formula	space group	system	experiment	theory	calculated band gap [eV]
Mg3Tm	Pm-3m	-	-	DFT-LDA	0.0
SnGeSiO6	Cc	-	-	DFT (PBE)	2.4
HfNb2TiC4	C2/m	-0.5% equibiaxial strain in (100)	-	DFT (PBEsol)	0.0
Y2Ti2O5S2	I4/mmm	4 GPa	Y2Ti2O5S2 (Ruddlesden-Popper type layered perovskite, tetragonal, I4/mmm) at ambient pressure: band gap = 1.9 eV (powder, UV-vis diffuse reflectance spectroscopy)	hybrid DFT (HSE06)	2.0